r2SCAN meta-GGA gives ReHfBa₂O₆ [#123] an atomic volume of 13.9 Å³/atom.
r2SCAN meta-GGA gives SnGaPd₂ [#194] a ρ_calc of 9.67 g/cm3, an energy relative to competing phases of 51 meV atom⁻¹, a cohesive energy of 4.10 eV atom⁻¹ and a N(EF) of 0.29 per eV per atom.
r2SCAN meta-GGA gives WPb₂BaO₆ [#11] an atomic volume of 19.9 Å³/atom.
DFT (PBE) gives Ru₄Y₅C₈I₂ [#12] a magnetic moment of 0.00 μB/atom.
r2SCAN meta-GGA gives Na₂GeTeO₆ [#146] a calculated lowest direct bandgap of 3.95 eV.
r2SCAN meta-GGA gives Cu₂UP₂ [#164] a ρ_calc of 8.40 g/cm3 and a N(EF) of 0.30 per eV per atom.
HSE06 hybrid DFT gives FeCoCsO₄ [#82] a magnetic moment of 0.00 μB/atom.
r2SCAN meta-GGA gives Cs₂S₂ [#71] a ρ_calc of 3.18 g/cm3 and a cohesive energy of 2.95 eV atom⁻¹. Experimentally, it has a density of 3.83 g/cm³.
r²SCAN+rVV10 gives ThRaBr₆ [#2] a calculated band gap of 3.62 eV.
r2SCAN meta-GGA predicts that BeTiSi [#194] has a bulk modulus B of 142 GPa.
r2SCAN meta-GGA predicts that RbClO₄ [#52] has a calculated lowest direct bandgap of 6.32 eV.
PBE0 gives Ruddlesden-Popper SrLa2Al2O7 [I4/mmm] a formation enthalpy of -3.36 eV atom⁻¹.
r²SCAN+rVV10 gives KPO3 [Cmc21] a magnetic moment of 0.00 μB/atom.
r2SCAN meta-GGA predicts that SnInPt [#216] has a bulk modulus B of 108 GPa.
r2SCAN meta-GGA gives MoTaKO₆ [#146] a magnetic moment of 0.00 μB/atom.
r²SCAN+rVV10 predicts that CrAcHO₂ [#136] has a ρ_calc of 8.40 g/cm3, an energy relative to competing phases of 137 meV atom⁻¹ and a cohesive energy of 5.35 eV atom⁻¹.
DFT (PBE) predicts that Sr₇Se₂Cl₁₀ [#12] has a magnetic moment of 0.00 μB/atom.
r2SCAN meta-GGA gives CaSbF₇ [#84] a formation enthalpy of -3.02 eV atom⁻¹.
r²SCAN+U predicts that NiLiSbO₄ [#74] has a formation enthalpy of -1.74 eV atom⁻¹.
HSE06 hybrid DFT predicts that SrAg₂SiS₄ [#23] has a calculated band gap of 1.69 eV. Experimentally, SrAg2SiS4 (tetragonal Ag2BaGeS4 type, I-42m) has a band gap of 2.08 eV (powder, diffuse reflectance).
DFT (PBE) predicts that VBiO₄ [#125] has a formation enthalpy of -1.90 eV atom⁻¹.
r2SCAN meta-GGA predicts that L10 GaTi has a calculated band gap of 0.00 eV.
r2SCAN meta-GGA predicts that ReVNiO₆ [#102] has a formation enthalpy of -1.91 eV atom⁻¹.
r²SCAN+U+rVV10 predicts that MnLiRb₂Cl₆ [#139] has a magnetic moment of 0.40 μB/atom.